Benchmark for PdBr2 (C2/c)

Volume
- calculated, rev-vdW-DF2: 27.29 Å³/atom
- calculated, PBE+D3(BJ): 26.79 Å³/atom
- calculated, LDA: 24.24 Å³/atom
- calculated, r²SCAN+rVV10: 26.8 Å³/atom
- lab: 27.39 Å³/atom (diffraction)